Calculated properties

We ran DFT-r2SCAN on the (10-1) surface of CuMnTeO6 (Pc) and found that its surface energy is 1.21 J m-2.
When In3AlSb4 (P-43m) is calculated with DFT-HSE06, the computed bandgap is 0.84 eV.
When Sc5ZrCo4 (Cm) is calculated with DFT-r2SCAN, the bulk modulus is 75 GPa.
We ran DFT-r2SCAN on the (110) ZnIn2SnP4 surface (I-42m) and found that its surface energy is 0.76 J m-2.
When Be2GeSiP4 (I-4) is calculated with diffusion Monte Carlo on cohesion (with LDA's fixed nodes), the atomisation energy per atom calculated with diffusion QMC is 3.97 eV atom⁻¹.
When Be2SiC2 (P-4m2) is calculated with DFT-r2SCAN, the density ρ is 2.87 g/cm³, the E_compound − E_competing phases is 241 meV per atom and the cohesion energy is 5.55 eV atom⁻¹.
We ran DFT-r2SCAN on MgCuAs (P4/nmm) and found that its net magnetic moment μ is 0.00 Bohr magnetons per atom.
When Hf3Ni2Si3 (Cmcm) is calculated with DFT-r2SCAN, the average volume per atom is 15.1 Å³/atom. In the lab, it shows a volume of 15.35 Å³/atom (diffraction).
When rock-salt ZrN (Fm-3m) is calculated with DFT-r2SCAN, the average volume per atom is 12.1 Å³/atom. In experiments on it, the volume is 11.99 Å³/atom (diffraction).
When the (100) CaAl2O4 surface (P21) is calculated with DFT-r2SCAN, the surface energy is 1.39 J m-2.
We ran DFT-r2SCAN on AuSn2P (R-3m) and found that its average volume per atom is 22.1 Å³/atom.
We ran DFT-r2SCAN on CaPrNi2O6 (P21/m) and found that its density ρ is 6.16 g/cm³, its E_compound − E_competing phases is 34 meV per atom and its electronic DOS g(EF) is 0.16 per eV per atom.
We ran HSE06+MBD on β-TeI (C2/m) (scheme: MBD, parts: chains) and found that its interchain binding energy (HSE06+MBD) is 155 meV/Å.
When TaIrBe (Pnma) is calculated with DFT-r2SCAN, the average volume per atom is 13.3 Å³/atom.
When Pd4AgTe (P21/m) is calculated with r2SCAN+rVV10, the density ρ is 10.94 g/cm³, the E_compound − E_competing phases is 12 meV per atom, the cohesion energy is 4.12 eV atom⁻¹ and the electronic DOS g(EF) is 0.46 per eV per atom.
We ran r2SCAN+U on Li5Cu6(P2O7)4 (P-1) (remark: the magnetic order is undecided) and found that its net magnetic moment μ is 0.11 Bohr magnetons per atom.
We ran r2SCAN+U on MnVO4 (Imma) and found that its density ρ is 4.46 g/cm³ and its E_compound − E_competing phases is 5 meV per atom.
We ran DFT-r2SCAN on the (0001) MnIr2Ga4 surface (R-3m) and found that its surface energy is 1.37 J m-2.
When Cs3AuPb4 (Pmmn) is calculated with DFT-r2SCAN, the average volume per atom is 45.7 Å³/atom.
When La2C3 (I-43d) (no spin) is calculated with r2SCAN+rVV10, the average volume per atom is 17.0 Å³/atom. In experiments on La2C3 (I-43d), the volume is 17.14 Å³/atom (diffraction).
When the (210) TiGeF6 surface (Fm-3m) is calculated with DFT-r2SCAN, the surface energy is 0.01 J m-2.
We ran HSE06+D3 on CuGa3As2Te2 (P-4m2) and found that its HSE06 bulk modulus is 70 GPa, its shear modulus (HSE06) is 36 GPa, its Young's modulus E from the HSE06 hybrid functional is 93 GPa, its mean sound speed is 2.773 km/s and its minimum single-crystal shear modulus G_min is 24.6 GPa.
We ran DFT-r2SCAN on Co4Pt (I4/m) and found that its bulk modulus is 206 GPa.
We ran DFT-r2SCAN on CsCu3O2 (P-3m1) and found that its ΔE for O2 release is 3.32 eV per molecule and its mass loss as O2 in the first decomposition step is 3.0 %.
When BaP3 (P21/c) is calculated with DFT-r2SCAN, the E_form is -0.83 eV atom⁻¹.
We ran r2SCAN+rVV10 on LiBeAs (P4/nmm) and found that its modulus of elasticity in shear is 39 GPa and its modulus of elasticity in tension is 95 GPa.
We ran DFT-r2SCAN on Mg3Cr2S6 (P-31c) and found that its bulk modulus is 80 GPa.
When Ag2MnSnS4 (Pmn21) is calculated with DFT-r2SCAN, the modulus of elasticity in shear is 14 GPa and the modulus of elasticity in tension is 40 GPa.
We ran DFT-r2SCAN on PbFCl-type BaHBr and found that its density ρ is 4.73 g/cm³, its E_compound − E_competing phases is -47 meV per atom and its cohesion energy is 3.57 eV atom⁻¹. When BaHBr (P4/nmm) is measured, the density is 4.69 g/cm³ (PbFCl type).
When NiSc3AlS7 (P63) is calculated with r2SCAN+DMFT at 600 K, paramagnetic, the largest equal-time local moment along one axis in DMFT is 1.79 μB, the max. long-lived local moment mz (DMFT, PM phase) is 1.70 μB and the DMFT band gap in the paramagnetic phase is 1.87 eV.
We ran DFT-r2SCAN on Ca2CoRu3Ge4 (P-4m2) and found that its average volume per atom is 17.6 Å³/atom.
When MnCoGa (P-3m1) is calculated with DFT-r2SCAN, the E_form is -0.23 eV atom⁻¹.